Computed values

Task: estimate the r²SCAN and r²SCAN+rVV10 result for SrP in P-62m, #189.
Answer: wavenumber of the highest-lying longitudinal polar phonon 276 cm^-1

Q: What does r²SCAN+U give for GaCrF$_6$ in R-3, #148 (temp. 300 K)?
A: The median mean free path of heat-carrying phonons is 31 nm, the median group velocity of heat-carrying phonons is 3.5 km s⁻¹ and the thermal-conductivity-weighted median phonon lifetime is 8.3 ps.

Task: estimate the r²SCAN+rVV10 result for H$_5$As$_3$O$_{10}$ in P-1, #2.
Answer: linear strain along a (%) per 1% increase in volume 0.13, Δb/b (%) per 1% ΔV/V 0.31 and percentage change in lattice constant c for a volume change of 1% 0.47

Q: What does r²SCAN+SOC give for electron carriers in HfZr$_2$N$_4$ in Cmcm, #63 (remark: The undoped crystal's own electrons and holes change the coefficient by 10 μV/K or more up to 10¹⁸ per cm³ at 300 K, up to 10¹⁹ at 600 K and up to 10²⁰ at 900 K, and the second set's often at heavier doping and lower temperature too. Those values hang on the gap, and on giving electrons and holes the same relaxation time. r2SCAN usually makes a gap too narrow. HSE06 gives these bands a gap of 0.71 eV)?
A: The thermoelectric power at 600 K and a carrier density of 1e+18 cm⁻³ is -110 μV/K, the thermoelectric power at 600 K and a carrier density of 1e+19 cm⁻³ is -242 μV/K, the thermoelectric power at 600 K and a carrier density of 1e+20 cm⁻³ is -160 μV/K and the thermoelectric power at 600 K and a carrier density of 1e+21 cm⁻³ is -49 μV/K.

Q: What does r2SCAN give for Ag$_2$MgGeS$_4$ in Pmn2$_1$, #31?
A: The electron polaron coupling constant α is 0.501, the electron-polaron binding energy E$_b$ is 19 meV, the polaronic electron mass is 0.26 m_0, the Fröhlich electron-phonon coupling parameter for holes is 1.11, the binding energy of the hole polaron is 43 meV and the effective mass of the hole polaron is 1.3 m_0.

Task: estimate the r²SCAN+rVV10 result for 1T-TaSe$_2$.
Answer: upper limit of the phonon spectrum 273 cm^-1, mean vibrational frequency 155 cm^-1, equivalent Debye temperature for the first phonon frequency moment 298 K, maximum phonon gap width Δω$_{max}$ 55 cm^-1 and zero-point energy 28.9 meV per atom
When TaSe2 (P-3m1) is measured, the Debye temperature is 206 K (calorimetric, PPMS specific heat).

Task: estimate the r²SCAN and r²SCAN+rVV10 result for Mg$_4$CdTe$_5$ in P3m1, #156.
Answer: ε$_{inf}$ 5.37, ε$_{ionic}$ 2.39, real part of the refractive index 2.32, refractive index anisotropy (Δn) 0.003, normal-incidence reflectivity from ε$_∞$ 0.158 and electronic polarizability 47.6 Å³ per formula unit

Task: estimate the r²SCAN+rVV10 result for CsPaOS₂ in P2₁/m, monoclinic.
Answer: phonon free energy F$_{ph}$(50 K) 35 meV per atom, phonon free energy F$_{ph}$(100 K) 29 meV per atom, phonon free energy F$_{ph}$(200 K) 6 meV per atom, phonon free energy F$_{ph}$(298 K) -27 meV per atom, phonon free energy F$_{ph}$(600 K) -170 meV per atom and phonon free energy F$_{ph}$(1000 K) -418 meV per atom

Q: What does r²SCAN+rVV10 give for IrSe$_2$F in R3m, #160?
A: The Ir root mean square displacement (1D RMSD) at 0 K is 0.030 Å, the Se root mean square displacement (1D RMSD) at 0 K is 0.038 Å and the F root mean square displacement (1D RMSD) at 0 K is 0.082 Å.

Task: estimate the HSE06 result for the XPS Ru 3d5/2 signal of CsCl-type RuSi in Pm-3m, #221 (remark: The crystal has few states at the Fermi level, so the lifted electron may raise that level in the supercell, and the energy with it. In r2SCAN such crystals' lines lay up to 0.8 eV above those with the electron taken out).
Answer: electron binding energy with the Fermi level taken as zero 278.79 eV

Q: What does r²SCAN+U give for CsFe(SO$_4$)$_2$ in P-3, #147 (temp. 300 K)?
A: The wavenumber below which modes carry 50% of the heat in a polycrystal with 100 nm grains is 66 cm^-1 and the wavenumber below which modes carry 90% of the heat in a polycrystal with 100 nm grains is 284 cm^-1.

Task: estimate the r²SCAN+SOC result for LaAg$_2$BiO$_2$Se$_2$ in P4mm, #99 (remark: The undoped crystal's own electrons and holes change the coefficient by 10 μV/K or more up to 10¹⁸ per cm³ at 600 K and up to 10²⁰ at 900 K, and the second set's often at heavier doping and lower temperature too. Those values, of which some even have their sign reversed, hang on the gap, and on giving electrons and holes the same relaxation time. r2SCAN usually makes a gap too narrow. HSE06 gives these bands a gap of 0.92 eV).
Answer: intrinsic Seebeck coefficient along the a axis at 300 K -526 μV/K, intrinsic Seebeck coefficient along the a axis at 600 K -289 μV/K, intrinsic Seebeck coefficient along the a axis at 900 K -209 μV/K, undoped thermopower at 300 K with ∇T along c -767 μV/K, undoped thermopower at 600 K with ∇T along c -401 μV/K and undoped thermopower at 900 K with ∇T along c -264 μV/K

Q: What does r²SCAN+rVV10 give for Cu(O$_2$)F in C222$_1$, #20?
A: The averaged Cu self-IFC is 275 N/m, the averaged O self-IFC is 326 N/m and the averaged F self-IFC is 133 N/m.

Task: estimate the HSE06 result for Pb$_3$Fe$_2$F$_{12}$ in P-1, #2.
Answer: ε$_{inf}$ 2.97, real part of the refractive index 1.72, refractive index anisotropy (Δn) 0.031, normal-incidence reflectivity from ε$_∞$ 0.071 and electronic polarizability 22.7 Å³ per formula unit

Q: What does r²SCAN+rVV10 give for AgAlGeTe$_4$ in I-4, #82 (temp. 300 K)?
A: The wavenumber below which modes carry 50% of the heat in a polycrystal with 100 nm grains is 33 cm^-1 and the wavenumber below which modes carry 90% of the heat in a polycrystal with 100 nm grains is 63 cm^-1.

Q: What does r2SCAN give for IrSb2 in P21/c?
A: The one-dimensional √⟨u²⟩ for Sb at 0 K is 3.2 pm, the one-dimensional √⟨u²⟩ for Sb at 300 K is 6.4 pm, the one-dimensional √⟨u²⟩ for Ir at 0 K is 2.7 pm and the one-dimensional √⟨u²⟩ for Ir at 300 K is 5.7 pm.